Computed values

PET-OMAD-S (machine-learned potential) predicts that HfTaNb2N4 [P2/m, monoclinic] (at 2.5 GPa) has a volume of 10.6 Å³/atom.
rev-vdW-DF2 predicts that SnO [Cmc21] (at 2 GPa) has a volume of 16.8 Å³/atom. Measurements on SnO (Cmc21) at ambient pressure find a volume of 19.88 Å³/atom (diffraction).
r2SCAN+D3(BJ) gives AlBN2 [Pmm2, orthorhombic] a volume of 11.6 Å³/atom.
PBEsol predicts that TiBiFe2O6 [R3, rhombohedral] (at 3 GPa) (remark: not the ground state) has a volume of 11.2 Å³/atom.
PBE gives Ag [C2/m] a volume of 17.8 Å³/atom. In the lab, Ag (Fm-3m) shows a volume of 16.87 Å³/atom (diffraction).
rVV10 predicts that GeSi2O6 [C2] has a volume of 13.0 Å³/atom.
PBE predicts that SnAl2 [Immm, orthorhombic] (at 1 GPa) has a volume of 20.4 Å³/atom.
PBEsol gives MgSnSe2 [P4/mmm, tetragonal] a volume of 24.2 Å³/atom.